We ran DFT-HSE06 on VSi2 (Fddd) and found that its electronic DOS in a window of about ±0.2 eV centered on the Fermi energy is 0.255 states/eV per atom. When BaB2GeO6 (R-3) is calculated with DFT-r2SCAN, the formation energy per atom is -2.57 eV/atom. When Ti2AlCu (No. 123) is calculated with DFT-HSE06, the calculated band gap is 0.00 eV. We ran B3LYP+SOC on MgCd2HgS4 (I-42m) and found that its calculated lowest direct band-gap energy E_dir is 2.434 eV. In the lab, Cu3As (P-3c1) shows a volume of 13.48 Å³/atom (diffraction). We ran TPSSh on tricopper arsenide (No. 221) and found that its V/N is 23.7 Å³ per atom. When rubidium cadmium chloride (No. 194) (under biaxial strain of +1.5% in the (10-10) plane, other dimensions fixed) is calculated with ωB97X, the calculated band gap is 9.61 eV. When Rb2K2BeAsP (No. 160) (-1% [11-20] uniaxial strain) is calculated with DFT-r2SCAN, the lowest optical phonon frequency at Γ (imaginary shown as negative) is 37.67 cm-1, the ⟨ε∞⟩ is 4.116 and the direction-averaged n(0) is 2.029. We ran DFT-r2SCAN on Al2Se2Te (No. 109) (-4.5% strain along the [100] axis, no transverse cell relaxation) and found that its ⟨dNN⟩ is 2.437 Å, its minimum distance from Te to its nearest neighbors is 2.546 Å and its longest center-to-vertex distance in the Te coordination polyhedron is 2.568 Å.